MoTaW6 [R-3m], +6.75% shear, axes [0001] and [1-100] | PET-OMat-S (machine-learned potential) | strain energy per atom 30.76 meV/atom | tangential stress 8.901 GPa
Cd3CoS4 [Amm2] | PBE (remark: doubtful) | CBM effective mass 2.73 m₀
cesium triiodogermanate [R3m], ε_biax = +1% in the (11-20) plane, all other strains zero | optB86b-vdW | CBM effective mass 0.25 m₀
N5Ta4V [I4/m] | SevenNet-l3i5 (machine-learned potential) | Voigt–Reuss–Hill shear modulus 70.46 GPa | E_VRH 197.3 GPa | C11 433.0 GPa | C12 325.1 GPa | C13 221.3 GPa | C33 558.7 GPa
calcium metal [Im-3m] | PBE | D(E) averaged from about 0.2 eV below to about 0.2 eV above EF 1.585 states/eV per atom | mean carrier speed at the Fermi energy 3.164 10⁵ m/s | C11 13.80 GPa | C12 17.63 GPa | C44 11.89 GPa
RhCuAl2 [C2/m] | PET-OMat-S (machine-learned potential) | V/N 13.9 Å^3/atom
PtTi [P4/mmm] | PW91 | D(E) averaged from about 0.4 eV below to about 0.4 eV above EF 1.161 states/eV per atom
HfN2Ta [Amm2], +1% axial strain in the [001] direction | PET-OMat-S (machine-learned potential) | V/N 11.2 Å^3/atom
GeLaO7SiY [P1], +1.2% biaxial strain parallel to (010) | PBEsol (remark: doubtful) | hole conductivity effective mass (directional harmonic mean) 2.426 m₀
Fe2MnNi9 [Cmmm], +1.5% biaxial strain parallel to (100) | MEAM (force field) | V/N 11.5 Å^3/atom
Au3NiSn4 [Pmma] | PBEsol | V/N 20.9 Å^3/atom
AuLa [Cmcm] | r2SCAN | a 3.988 Å | cell parameter along the b axis 11.54 Å | cell length c 4.819 Å | crystallographic density Dx 10.06 g cm⁻³ | average nearest-neighbor distance 3.158 Å | distance from lanthanum to the closest atom in its first coordination shell 3.175 Å [lab value: a = 3.95, b = 11.2, c = 4.78 Å (on the paper's own axes)]
HfO6SiZr [P3m1] | PBEsol | theoretical Eg 2.39 eV
CHfNTi [R3m], +3.6% axial strain in the [0001] direction | PBE | V/N 11.3 Å^3/atom
H2KNa [P4/mmm] | PBE | theoretical Eg 2.49 eV
Pb5Se3Te2 [C2/m], -0.8% biaxial strain parallel to (0001) | GFN1-xTB (tight binding) | V/N 27.4 Å^3/atom